Calculations on L12 PtFe3 in Pm-3m with DFT-PBE yield a mean atomic volume of 13.0 Å³ per atom. In the lab, it shows a volume of 14.49 Å³/atom (diffraction).

With WC, we obtain for Ni₂GeSi in Pmc2₁ (+3% biaxial strain in the (001) plane) a mean atomic volume of 13.0 Å³ per atom.

With SevenNet-0 (machine-learned potential), we obtain for SnCd2Se2Te in P3m1 (at 6 GPa) a mean atomic volume of 24.2 Å³ per atom.

Calculations on In₃GaS₄ in I422 (at 0.5 GPa) with DFT (r2SCAN) yield a mean atomic volume of 24.2 Å³ per atom.

Calculations on Sr2ZnWO6 in P21/c with DFT-PBEsol yield a mean atomic volume of 12.4 Å³ per atom. As measured, it has a volume of 12.52 Å³/atom (diffraction).

With DFT (r2SCAN), we obtain for PtPd₃Si₄ in P4mm a mean atomic volume of 14.3 Å³ per atom.

Calculations on CaS₃ in Pmm2 (at 2 GPa) with optB86b-vdW (remark: doubtful: the k-mesh, or the interpolation on it, may be too coarse) yield a mean atomic volume of 20.5 Å³ per atom.

Calculations on Ga₄NAs₃ in Cmmm with PET-OMAD-S (machine-learned potential) (remark: doubtful: it relaxed to a cell whose proportions differ from the given one's by over 8%) yield a mean atomic volume of 16.4 Å³ per atom.

With DFT-PBE, we obtain for NbW in P4/mmm a mean atomic volume of 17.4 Å³ per atom.

With DFT (r2SCAN), we obtain for Y₂HfGeO₇ in Cm a mean atomic volume of 12.4 Å³ per atom.

With MACE-MPA-0 (machine-learned potential), we obtain for Li₄Ag₂ZnGa in R3m a mean atomic volume of 15.7 Å³ per atom.

Calculations on Fe₂PtNi₉ in P4/mmm with DFT-PBE yield a mean atomic volume of 11.5 Å³ per atom.

Calculations on BaPb2Sn3O9 in P4/mmm with MACE-MPA-0 (machine-learned potential) yield a mean atomic volume of 14.2 Å³ per atom.

With DFT-PBE, we obtain for L12 MnNi₃ in Pm3̄m a mean atomic volume of 11.3 Å³ per atom. As measured, MnNi3 (Pm-3m) has a volume of 11.60 Å³/atom (diffraction).

Calculations on HfWSi₄ in Amm2 with vdW-DF-cx yield a mean atomic volume of 15.1 Å³ per atom.

With PET-OMat-S (machine-learned potential), we obtain for CsCl-type RuAl a mean atomic volume of 13.6 Å³ per atom. Measurements on it find a volume of 13.39 Å³/atom (diffraction).